Simulation summary

We ran DFT-LDA on ordered GaP0.5Sb0.5 in #156 and found that its formation energy is -0.20 eV per atom.
We ran PET-OMat-S (machine-learned potential) on Ir4NiPd3Ge3Si5 in Pm and found that its formation energy is -0.52 eV per atom.
We ran DFT (PBEsol) on Mn2Fe3 in C2/m and found that its formation energy is 0.07 eV per atom.
Experiment gives NiS (millerite, R3m) a formation enthalpy of -82 kJ/mol (298.15 K). When NiS (nickel(II) sulfide) in #225 is calculated with DFT (PBEsol), the formation energy is -0.32 eV per atom.
When a two-dimensional (2D) nanosheet of cadmium nickel bromide (CdNi2Br6) in #12 (1 layer) is calculated with rev-vdW-DF2, the formation energy is -0.69 eV per atom.
We ran DFT-LDA on Pt5S7Se3 in P3m1 and found that its formation energy is -0.50 eV per atom.
We ran PBE+D3(BJ) on Li4Mg8Ga3Ag intermetallic in #221 (remark: doubtful: it includes the strain energy of another functional's geometry) and found that its formation energy is -0.23 eV per atom.
When CrAgSeTe in #160 is calculated with PET-OMat-S (machine-learned potential), the formation energy is -0.06 eV per atom.
In the lab, SiC (F-43m) shows a formation enthalpy of -73.1 kJ/mol (give or take 0.033, at 298 K). When rock salt silicon carbide is calculated with r2SCAN meta-GGA (remark: doubtful: it includes the strain energy of another functional's geometry), the formation energy is 0.52 eV per atom.
We ran DFT (PBE) on Al2NP in #156 and found that its formation energy is -0.68 eV per atom.
We ran PBEsol+SOC on SrCsBrCl2 in #99 (remark: doubtful: it includes the strain energy of another functional's geometry) and found that its formation energy is -2.26 eV per atom.
We ran DFT (PBE) on ordered ScTa0.5Nb0.5N2 in #187 and found that its formation energy is -1.66 eV per atom.
When Bi3SbS2Te4 in #8 is calculated with r²SCAN+rVV10, the formation energy is -0.29 eV per atom.
We ran PBE+D3(BJ) on MgAg2Al intermetallic in #225 (remark: doubtful: it includes the strain energy of another functional's geometry) and found that its formation energy is -0.19 eV per atom.
We ran DFT (PBEsol) on ZrTiN2 in P4/mmm (remark: doubtful: it includes the strain energy of another functional's geometry) and found that its formation energy is -1.87 eV per atom.
In experiments on CuAl2 (I4/mcm), the formation enthalpy is -40.2 kJ/mol (θ). We ran vdW-DF-cx on C16 CuAl2 (remark: doubtful: it includes the strain energy of another functional's geometry) and found that its formation energy is -0.14 eV per atom.
We ran revTPSS on lanthanum tungsten boride (LaWB4) in #65 (remark: doubtful: it includes the strain energy of another functional's geometry) and found that its formation energy is -0.50 eV per atom.
When Nb3Ta3C2N in #143 is calculated with r2SCAN meta-GGA, the formation energy is -0.80 eV per atom.
When ordered In0.5Ga0.5Se in #164 is calculated with DFT-LDA (remark: doubtful: it includes the strain energy of another functional's geometry), the formation energy is -0.47 eV per atom.
When Cd3SSeTe in #44 is calculated with MACE-MPA-0 (machine-learned potential), the formation energy is -0.57 eV per atom.
We ran PET-OMat-S+D3(BJ) (machine-learned potential) on ordered Ga0.5Al0.5P in #160 and found that its formation energy is -0.49 eV per atom.
When TiCoSi in Pnma is calculated with DFT (PBEsol), the formation energy is -0.88 eV per atom.
When ordered AlAs0.75Sb0.25 in #38 is calculated with DFT (PBEsol), the formation energy is -0.33 eV per atom.
We ran DFT-LDA on ordered In0.25Ga0.75Te0.5Se0.25S0.25 in #8 (remark: doubtful: it includes the strain energy of another functional's geometry) and found that its formation energy is -0.38 eV per atom.
When ScZnInO4 in R3m is calculated with SevenNet-0 (machine-learned potential), the formation energy is -2.22 eV per atom.
We ran MACE-MPA-0 (machine-learned potential) on CoCu4 intermetallic in #12 and found that its formation energy is 0.10 eV per atom.
When Mg2Cd2CaZnO6 in Cm is calculated with SevenNet-0 (machine-learned potential), the formation energy is -1.92 eV per atom.
We ran MACE-MPA-0+D3(BJ) (machine-learned potential) on ordered Mg0.5Zn0.5O in #12 and found that its formation energy is -2.23 eV per atom.
We ran DFT (PBE) on ordered Cs0.75Rb0.25Br0.5I0.5 in #166 (remark: doubtful: it includes the strain energy of another functional's geometry) and found that its formation energy is -1.82 eV per atom.
We ran PET-OMat-S (machine-learned potential) on MgHf2N3I in P4/mmm and found that its formation energy is -1.32 eV per atom.
We ran DFT (PBEsol) on zirconium vanadium nitride (ZrV2N3) in #164 and found that its formation energy is -1.37 eV per atom.
We ran DFT (PBE) on ordered Mg0.4Cd0.2Zn0.4S in #160 (remark: doubtful: it includes the strain energy of another functional's geometry) and found that its formation energy is -0.99 eV per atom.